Within DFT (r2SCAN), Ti₅Hg (space group Pmmn, No. 59) is found to have a volume of 17.7 Å³ per atom.
LiMo₄Co₅Ge₅ (space group I4̄, No. 82) was studied in r2SCAN+rVV10, where its volume equals 14.3 Å³ per atom.
Within r2SCAN+U, V3(BO3)2 (space group Pnnm) is found to have a volume of 9.9 Å³ per atom.
Within r2SCAN+rVV10, Y₂IrSe₅ (space group R3̄m, No. 166) is found to have a volume of 25.4 Å³ per atom.
CoNiPd₂ (space group P4/mmm, No. 123) was studied in DFT (r2SCAN), where its volume equals 13.0 Å³ per atom.
HfNbCu2 (space group C2) was studied in DFT (r2SCAN), where its volume equals 15.5 Å³ per atom.
Within r2SCAN+rVV10, ordered Hg₀.₅Zn₀.₅As₂ (space group F222, No. 22) is found to have a volume of 23.2 Å³ per atom.
Within r2SCAN+rVV10, ScSe₂ (space group C2/m, No. 12) is found to have a volume of 23.9 Å³ per atom.
Within r2SCAN+rVV10, CoRhBi (space group F-43m) is found to have a volume of 17.9 Å³ per atom.
Sr₃LaWN₅ (space group P2₁/c, No. 14) was studied in DFT (r2SCAN), where its volume equals 18.2 Å³ per atom.
Within DFT (r2SCAN), Ti₄MnC₃ (space group P6₃/mmc, No. 194) is found to have a volume of 12.0 Å³ per atom.
Al₂W₃N₆ (space group Cm, No. 8) was studied in DFT (r2SCAN), where its volume equals 9.8 Å³ per atom.
CaNdNi₆ (space group R3m, No. 160) was studied in DFT (r2SCAN), where its volume equals 14.5 Å³ per atom.
Within DFT (r2SCAN), CrSi3 (space group P21/m) is found to have a volume of 14.0 Å³ per atom.
CoS₂ (space group P6₃/mmc, No. 194) was studied in DFT (r2SCAN), where its volume equals 15.5 Å³ per atom. In the lab, CoS2 (Pa-3) shows a volume of 14.16 Å³/atom (295 K, diffraction).
Within DFT (r2SCAN), Ba₂SrFeN₃ (space group R3̄, No. 148) is found to have a volume of 21.4 Å³ per atom.
BaBe(BF₄)F₃ (space group P2₁, No. 4) was studied in DFT (r2SCAN), where its volume equals 13.1 Å³ per atom.
Within DFT (r2SCAN), ScZrTa₃WC₄ (space group R3m, No. 160) is found to have a volume of 13.1 Å³ per atom.
ordered InAs₀.₂P₀.₈ (space group R3m, No. 160) was studied in r2SCAN+rVV10, where its volume equals 26.0 Å³ per atom.
Within r2SCAN+rVV10, Ag2ZrS3 (space group Cmc21) (no spin) is found to have a volume of 21.2 Å³ per atom.
Ba5Nb5O14 (space group P2/m) was studied in DFT (r2SCAN), where its volume equals 14.3 Å³ per atom.
Within DFT (r2SCAN), Li₂AgSiO₄ (space group I4̄2m, No. 121) is found to have a volume of 10.8 Å³ per atom.
Within hybrid DFT (HSE06), Al₁₂O₁₇ (space group Cmcm, No. 63) is found to have a volume of 10.6 Å³ per atom.
Al₃OF₇ (space group Cmcm, No. 63) was studied in DFT (r2SCAN), where its volume equals 9.9 Å³ per atom.
Ir₃Pt₂P₂ (space group P4/nmm, No. 129) was studied in r2SCAN+rVV10, where its volume equals 14.9 Å³ per atom.
BaLaCu2O4 (space group Pmma) was studied in hybrid DFT (HSE06), where its volume equals 15.2 Å³ per atom.
Sc₂ZrTaN₅ (space group P1̄, No. 2) was studied in DFT (r2SCAN), where its volume equals 12.5 Å³ per atom.
L10 MnGa (space group P4/mmm, No. 123) was studied in DFT (r2SCAN), where its volume equals 14.1 Å³ per atom.
Within DFT (r2SCAN), YTiNi (space group P4/nmm) is found to have a volume of 19.4 Å³ per atom.
CuFeO₂ (space group Pnma, No. 62) was studied in hybrid DFT (HSE06), where its volume equals 13.4 Å³ per atom. When CuFeO2 (R-3m) is measured, the volume is 11.41 Å³/atom (diffraction).
Within DFT (r2SCAN), MgB₇ (space group Amm2, No. 38) is found to have a volume of 8.2 Å³ per atom. When MgB7 (Imma) is measured, the volume is 7.95 Å³/atom (293 K, diffraction).
Within r2SCAN+rVV10, NbCo₂As₃ (space group Pmn2₁, No. 31) is found to have a volume of 14.6 Å³ per atom.